r²SCAN predicts that Li2In2Sn2Sb3As (Fmm2) has a calculated band-gap energy of 0.0 eV.

PBEsol gives a sheet of MgI2 (uniaxially strained in-plane by +1.6%, normal to a shortest lattice vector, remaining dimensions unchanged) a calculated band-gap energy of 3.6 eV.

PBE0@PBE predicts that ordered Na2S0.5Se0.5 (P4/mmm, no. 123) (+1% (001) biaxial strain) has a calculated band-gap energy of 3.9 eV.

LDA gives WPtS2Te2 (P-6m2) a calculated band-gap energy of 0.0 eV.

r²SCAN+D3(BJ) predicts that CaCdGe (P-62m, no. 189) has a calculated band-gap energy of 0.0 eV.

HSE06 predicts that CsAu (Pm-3m, no. 221) has a calculated band-gap energy of 0.9 eV. Measurements on it find an optical gap of 2.6 eV (CsCl type, 298 K).

HSE06@PBE gives schuetteite (Hg3SO6) (P3121, no. 152) (+1.2% (0001) biaxial strain) a calculated band-gap energy of 1.9 eV.

PBE gives SnWO5 (I4mm) (at 3 GPa) (remark: doubtful) a calculated band-gap energy of 2.2 eV.

PBE predicts that Ta6PtAl (Pm-3, no. 200) has a calculated band-gap energy of 0.0 eV.

rev-vdW-DF2 predicts that Mg3GeO4 (Cm) (at 6 GPa) has a calculated band-gap energy of 2.3 eV.

PBE0@PBE gives 14H-SiC (-1.5% (10-10) biaxial strain) a calculated band-gap energy of 3.3 eV. In experiments on unstrained SiC (α, P63mc), the band gap is 3.03 eV (0 K).

r²SCAN predicts that LiAlTi2O6 (Pmm2) (at 9 GPa) has a calculated band-gap energy of 1.8 eV.

HSEsol gives LaYGa2O6 (P4/mmm) a calculated band-gap energy of 4.4 eV.

r²SCAN gives vacancy-ordered double perovskite Cs2SnCl6 (Fm-3m) a calculated band-gap energy of 3.2 eV. In the lab, Cs2SnCl6 (Fm-3m) shows an optical gap of 4.89 eV (powder, diffuse reflectance).

LDA predicts that InSeBr (Pnma, no. 62) has a calculated band-gap energy of 0.9 eV.

HSE06@PBE gives In2GeSiO7 (Cm, no. 8) a calculated band-gap energy of 4.2 eV.

HSE06@PBE predicts that LaLuO3 (C2/m, no. 12) has a calculated band-gap energy of 5.7 eV. As measured, LaLuO3 (Pnma) has an optical gap of 5.6 eV (at an unstated temperature, on a single crystal).

r²SCAN gives Zr5CuPb3 (P63/mcm, no. 193) (+1% (10-10) biaxial strain) a calculated band-gap energy of 0.0 eV.

GW (G0W0 from PBE) predicts that Mg2TiGeO6 (R3, no. 146) (-2.4% (10-10) biaxial strain) has a calculated band-gap energy of 5.4 eV.

GW (G0W0 from PBE) predicts that ScInAlN3 (P3m1) (+0.5% biaxial strain in the (0001) plane) has a calculated band-gap energy of 2.8 eV.

LDA (VWN) gives Tl2Na2OBr2 (I4/mmm, no. 139) a calculated band-gap energy of 0.5 eV.

PBE+rVV10L gives GeBi2S2Te2 (Imm2, no. 44) a calculated band-gap energy of 0.0 eV.

LAK predicts that InAl2Bi3 (I-4m2, no. 119) has a calculated band-gap energy of 0.0 eV.

HSEsol gives LiTa3O8 (Pmmn, no. 59) a calculated band-gap energy of 4.5 eV.

PBEsol gives thortveitite-type In2Ge2O7 (C2/m) (at 5 GPa) a calculated band-gap energy of 2.2 eV. Experiment gives In2Ge2O7 (C2/m) at ambient pressure a band gap of 4.43 eV.

LDA predicts that Fe3PdPt3Ni5 (Pmmm, no. 47) has a calculated band-gap energy of 0.0 eV.

PBE+D3(BJ) gives AuBi3 (P4/mmm) (at 1 GPa) a calculated band-gap energy of 0.0 eV.

optB86b-vdW predicts that ZrNb3Si4 (Pm, no. 6) has a calculated band-gap energy of 0.0 eV.

GW (G0W0 from PBE) gives InGa5P3As3 (P3m1, no. 156) (P = 4.5 GPa) a calculated band-gap energy of 1.6 eV.

PBE gives ordered Hf0.25Zr0.5Ti0.25O2 (P-4m2, no. 115) (P = 8 GPa) a calculated band-gap energy of 2.4 eV.

PBEsol gives a sheet of GeBiSbTe4 (+4.8% biaxial strain in its plane) a calculated band-gap energy of 0.0 eV.

optB86b-vdW gives GaCu2Zn (P4/mmm, no. 123) a calculated band-gap energy of 0.0 eV.